DFT results

rock-salt GaN (Fm-3m) (+1% uniaxial strain along [001]) was studied in r2SCAN, where its elastic strain energy equals 0.733 meV per atom and its uniaxial stress (tension positive) equals 2.465 GPa.

Within SCAN+rVV10, α-SnS (Pnma) (biaxial ε_∥ = -2%, (100) plane) is found to have a calculated minimum vertical band gap of 1.293 eV. In experiments on unstrained SnS (alpha-SnS, orthorhombic Pnma), the smallest direct gap is 1.3 eV (single crystal, 300 K, spectroscopic ellipsometry).

Sc3GaSe4Te2 (C2) was studied in HSE12s (remark: doubtful: it includes the strain energy of another functional's geometry), where its ΔE_mix vs. Immm Sc2Se2Te and Immm Ga2Se2Te equals 42.32 meV per atom.

Within PBEsol, CdSc2O (R3m) (at the lattice parameters of MgSc2O) is found to have a phonon contribution to the basal-plane electrical resistivity at 300 K of 42.30 μΩ-cm, a phonon-limited resistivity along the c axis at 300 K of 164.8 μΩ-cm, an EPC constant λ of 0.513 and an electron MFP at 300 K of 3.720 nm.